[r2SCAN] ScPt2Si (space group Pnma): ρ_calc = 12.00 g cm⁻³, ΔE vs. competing phases = 15 meV per atom, cohesive energy = 6.21 eV/atom, electronic density of states at the Fermi level N(EF) = 0.34 per eV per atom
[r2SCAN] MnNi2 (space group Cmmm): heat of formation = -0.2 eV/atom
[HSE06] LiBO2 (space group I-42d): heat of formation = -2.5 eV/atom [experiment: LiBO2 (P21/c): formation enthalpy -1019.2 kJ/mol (298.15 K)]
[Ziman's formula (on r2SCAN's electron-phonon coupling, with PBEsol's spin-orbit correction)] Sc3PbC (space group Pm-3m): temperature coefficient of the phonon-limited resistivity at 300 K (r2SCAN, with any spin-orbit correction) = 0.411 % per K
[r2SCAN+rVV10] Lu6FeBi2 (space group P-62m): ρ_calc = 10.98 g cm⁻³, ΔE vs. competing phases = -24 meV per atom, cohesive energy = 4.62 eV/atom, electronic density of states at the Fermi level N(EF) = 0.58 per eV per atom
[r2SCAN] Fe12SiB5 (space group I422): heat of formation = -0.2 eV/atom
[G0W0 from r2SCAN] MgTaN2 (space group R-3m): τe at 2 eV (G₀W₀) = 2.2 fs, G0W0 electron inelastic mean free path at 2 eV = 1.64 nm, G0W0 electron inelastic mean free path at 5 eV = 1.3 nm
[r2SCAN] CeThSi4 (space group I-4m2): volume = 20 Å³ per atom
[r2SCAN] Ba2CaIrO6 (space group Fm-3m): heat of formation = -2.4 eV/atom
[r2SCAN] TaNb12Al3 (space group Pmmm), (122) surface: workfunction = 3.9 eV
[r2SCAN] CrMnB3 (space group Cmcm): heat of formation = -0.4 eV/atom
[anisotropic Eliashberg theory in PBEsol] AlB2-type ScB2 (space group P6/mmm): anisotropic Eliashberg Tc = 0.0 K
[r2SCAN+rVV10] Ca3ZnO (space group Pm-3m): shear modulus = 33 GPa, elastic modulus = 81 GPa
[HSE06, on the structure from r2SCAN+U] CaCoSi2O6 (space group C2/c): ε∞ = 3.02
[r2SCAN+U] Mg2NiO3 (space group C2/m): calculated electronic band gap = 4.1 eV
[r2SCAN] sulvanite-type Cu3NbS4: phononic thermal conductivity κph parallel to the crystallographic a axis at 300 K from the BTE at the r2SCAN level = 4.24 W m⁻¹ K⁻¹, lattice thermal conductivity along the b axis at 300 K (BTE, r2SCAN) = 4.24 W m⁻¹ K⁻¹, c-axis lattice thermal conductivity at 300 K from the Boltzmann transport equation with r2SCAN = 4.24 W m⁻¹ K⁻¹, phonon mean free path at which the normalized cumulative κL reaches 0.5 (BTE with r2SCAN, T = 300 K) = 51.7 nm, isotopically pure average lattice thermal conductivity at 300 K (r2SCAN, BTE) = 4.27 W m⁻¹ K⁻¹, 4-phonon to total scattering rate ratio for heat-carrying modes (phonon BTE, r2SCAN, 300 K) = 9.6 % [experiment: thermal conductivity 2.71 W/(m K) (polycrystal, 323 K, laser flash)]